Computed values

Q: What does r2SCAN give for HfTaB3 (Cmcm)?
A: The volume is 10.4 Å³/atom.

Q: What does r2SCAN give for a (100) slab of monoclinic Mo$_6$Fe$_3$NiN$_2$ (P2$_1$) (remark: on (100), with the saddle 1.04 eV below the gas)?
A: The barrier to splitting gaseous NH3 in r2SCAN is 0.00 eV.

Task: estimate the r2SCAN result for a (311) slab of monoclinic Ag$_4$Al$_7$ (C2/m).
Answer: surface energy 0.76 J/m2

Task: estimate the r2SCAN result for orthorhombic hafnium(IV) nitride (Pnma).
Answer: net magnetic moment 0.00 μB/atom

Q: What does r2SCAN give for AgCuHgSnSe4 (I-4)?
A: The shear modulus is 17 GPa.

Task: estimate the r2SCAN result for a (100) slab of cubic V$_6$FeNi (Pm$\bar{3}$).
Answer: surface energy 2.98 J/m2

Task: estimate the r2SCAN result for a (001) slab of orthorhombic CaPt$_4$Si$_2$ (Pnma).
Answer: adsorption energy of whole N2 in r2SCAN -0.24 eV

Task: estimate the r2SCAN result for orthorhombic perovskite copper(II) selenite.
Answer: density 5.37 g/cm³, energy above competing phases 16 meV/atom and cohesive energy 3.76 eV/atom

Task: estimate the r2SCAN+rVV10 result for Ni2MnTe3 (Pmmn).
Answer: largest atomic moment 3.67 μB, magnetisation 0.00 T, size of the spin polarisation at Fermi level 0.00 % and lead of parallel spins over the best other order -21 meV per magnetic atom

Task: estimate the QSGW result for orthorhombic ordered InAs$_{0.75}$P$_{0.25}$ (Pmm2).
Answer: least direct gap by QSGW 0.79 eV

Q: What does the study of doping limits (r2SCAN, against HSE06's band edges) give for monoclinic ordered CuInTe$_{0.5}$S$_{1.5}$ (C2)?
A: The n-type doping limit below the conduction-band bottom is -0.15 eV and the p-type doping limit above the valence-band top is -0.12 eV.

Q: What does r2SCAN+rVV10 give for TiCu3 (Pm-3m)?
A: The volume is 12.9 Å³/atom.

Task: estimate the r2SCAN result for tetragonal HfMoN (P4/nmm).
Answer: theoretical band gap 0.00 eV

Q: What does r2SCAN give for antiperovskite Fe$_3$NiN?
A: The formation energy is -0.05 eV/atom.

Q: What does r2SCANh give for Ba8PbZn15O24 (Fmm2)?
A: The theoretical band gap with spin-orbit coupling is 2.40 eV, the density is 6.79 g/cm³ and the energy above competing phases is 66 meV/atom.

Task: estimate the r2SCAN result for the (111) surface of LaAuZnP2 (Cm).
Answer: surface energy 0.53 J/m2

Task: estimate the r2SCAN result for Ti2ReRu (Fm-3m).
Answer: shear modulus 100 GPa and Young's modulus 263 GPa

Task: estimate the r2SCAN+rVV10 result for NbSi (Cmcm).
Answer: elongation of the equilibrium shape 1.19, flatness of the equilibrium shape 1.05, share of the equilibrium shape on its main form of face 78 %, mean surface energy of the equilibrium shape 1.737 J/m², formation energy of a 5 nm particle -0.398 eV per atom and sphericity of the equilibrium shape 0.87

Q: What does r2SCAN give for alpha-strontium germanate (remark: without LO-TO splitting)?
A: The highest zone-center phonon frequency is 895 cm-1.

Q: What does r2SCAN+D4 give for monoclinic MoAs$_2$O$_7$ (P2$_1$/c)?
A: The shear modulus is 18 GPa and the Young's modulus is 44 GPa.

Q: What does r2SCAN give for Be35ReO36 (Cm) (remark: the magnetic order is undecided)?
A: The largest atomic moment is 0.36 μB, the magnetisation is 0.02 T and the lead of parallel spins over the best other order is -1 meV per magnetic atom.

Experiment gives NiAs (P63/mmc) a volume of 14.07 Å³/atom (diffraction).
Task: estimate the r2SCAN-L result for nickeline (nickel arsenide).
Answer: volume 14.4 Å³/atom

Q: What does r2SCAN give for orthorhombic MgInCrSe$_4$ (Imma)?
A: The net magnetic moment is 0.00 μB/atom.

Q: What does r2SCAN, with the LDA for the positron give for TaVW (Imma)?
A: The positron lifetime in the perfect crystal is 113 ps.

Task: estimate the PBEsol result for cubic lithium tetracyanoborate (P$\bar{4}$3m).
Answer: volume 16.6 Å³/atom

Q: What does PBEsol give for a dilute V dopant in tetragonal ZnZr$_8$N$_4$ (I4/m)?
A: The heat of solution of V on Zn's site is 0.69 eV, the heat of solution of V on Zn's site at saturation is 0.69 eV and the change of volume by one atom of V on Zn's site is -0.3 Å³.

Q: What does r2SCAN give for NdZrSb (I4/mmm)?
A: The formation energy is -0.95 eV/atom.

Q: What does r2SCAN+rVV10 give for the (110) surface of Rb3CoF6 (Fm-3m) (remark: the crystal distorts in a learned potential)?
A: The semilocal ionisation energy is 5.75 eV and the semilocal electron affinity is 2.99 eV.

Task: estimate the PBEsol result for Heusler MgNi$_2$In.
Answer: formation energy -0.20 eV/atom

Q: What does r2SCAN give for YAB (yttrium aluminum borate) (R32)?
A: The net magnetic moment is 0.00 μB/atom.

Q: What does r2SCAN give for PmAlSi (I41md)?
A: The density is 5.18 g/cm³, the energy above competing phases is -89 meV/atom and the states at Fermi level is 0.06 per eV per atom.

Task: estimate the r2SCAN+D4 result for YSBr (Pmmn).
Answer: bulk modulus 22 GPa